First-principles data

| Formula | Space group | Case | experimental value | Method | Remark | EA [eV] |
|---|---|---|---|---|---|---|
| C | - | substitutional Si atom in a sheet, 1 out of 32 | - | DFT-PBEsol | doubtful | 4.22 |
| beta-Y2Si2O7 (1 1 0) | - | 16.1 Å thick | - | DFT-PBEsol | - | 2.11 |
| BiSbS3 | R3m | sheet, 2 layers | - | r²SCAN+D3(BJ) | doubtful | 5.11 |
| InGa2P3 (1 0 0) | I-4m2 | 5.9 Å thick | - | HSE06@PBE | - | 4.69 |
| PbSnSSe (11-20) | R3m | 6.4 Å thick | - | r²SCAN+rVV10 | - | 3.93 |
| Hf2ZrS6 | C2/m | nanosheet, number of layers: 1 | - | DFT-PBEsol | - | 5.28 |
| 3R-MoS2 | R3m | nanosheet, number of layers: 1 | MoS2 (P63/mmc): electron affinity 4 eV | PBE+D3(BJ) | - | 4.10 |
| TiO2-II | Pbcn | (001) surface, 4.9 Å film | TiO2 (phase not stated): electron affinity 3.9 eV | hybrid DFT (HSE06) | - | 4.02 |
| SnGeS2Se2 | Pm | sheet, 1 layer | - | DFT (LDA) | doubtful | 5.80 |
| In2GaAs2Sb | P3m1 | (11-20) surface, 8.6 Å film | - | DFT-PBEsol | - | 3.97 |
| NbMoReS6 | - | nanosheet | - | hybrid DFT (HSE06) | - | 4.51 |
| ordered Ga0.2Al0.8P0.8As0.2 (11-20) | R3m | 3.9 Å thick | - | DFT (LDA) | - | 3.98 |
| InSb | - | (110) film, about 9 Å thick | - | DFT-PBE | - | 3.86 |
| GeSc2Te4 (1 0 0) | I-4m2 | 8.9 Å thick | - | DFT-PBEsol | - | 4.35 |
| ordered InTe0.5Se0.5 | Pmn2_1 | nanosheet, number of layers: 2 | - | r²SCAN+D3(BJ) | - | 4.21 |
| ordered Hf0.5Zr0.5NCl | C2/m | nanosheet, number of layers: 1 | - | rev-vdW-DF2 | - | 4.78 |
| 4H-SnS2 | P63mc | sheet, 1 layer | SnS2 (P-3m1): electron affinity 4.16 eV (single crystal, 300 K, slight surface contamination, possible band bending, XPS and IPES) | DFT (LDA) | - | 5.54 |
| TiSn2S6 | C2/m | nanosheet, number of layers: 1 | - | PBE+D3(BJ) | - | 5.79 |
| beta-Ga2O3 (1 0 0) | - | 11.9 Å thick | electron affinity 4 eV (single crystal, (100) face, photoemission spectroscopy) | WC | - | 5.13 |
| GaS | R-3m | nanosheet, number of layers: 2 | - | r²SCAN+rVV10 | - | 3.62 |
| ordered GaTe0.5Se0.5 | - | nanosheet | - | DFT (LDA) | doubtful | 3.77 |
| HfO2 (1 0 0) | P4_2/nmc | 5.3 Å thick | HfO2 (phase not stated): electron affinity 2.7 eV | DFT-PBE | - | 2.21 |
| Cd2FeCoBr8 | - | nanosheet | - | DFT (LDA) | - | 5.79 |
| LaCu2InO4 (0 1 0) | C2/m | 5.5 Å thick | - | DFT (LDA) | - | 3.43 |
| zincblende CuCl (1 1 0) | - | 11.5 Å thick | - | DFT-PBE | doubtful: the cells may differ in a second way, such as a distortion that only some of them made, so their differences needn't come from the stated change | 3.80 |
| Ga2SeS | P3m1 | sheet, 1 layer | - | PBE+D3(BJ) | doubtful | 3.89 |
| B1 AgCl (0 0 1) | - | 5.4 Å thick | AgCl (Fm-3m): electron affinity 3 eV | DFT (LDA) | - | 4.94 |
| RbBa2PCl2 | P-6m2 | (11-20) surface, 8.9 Å film | - | DFT-PBE | - | 1.84 |
| GaSe | - | nanosheet | - | PBE+D3(BJ) | - | 3.65 |
| alpha-MgH2 | P42/mnm | (100) surface, 11.2 Å film | - | DFT-PBEsol | - | 2.91 |
| GaAs | - | (10-10) slab, ~10 Å thick | - | DFT-PBE | - | 3.80 |
| Mg2SnO4 | Pbam | (010) surface, 9.8 Å film | - | DFT-PBE | - | 3.78 |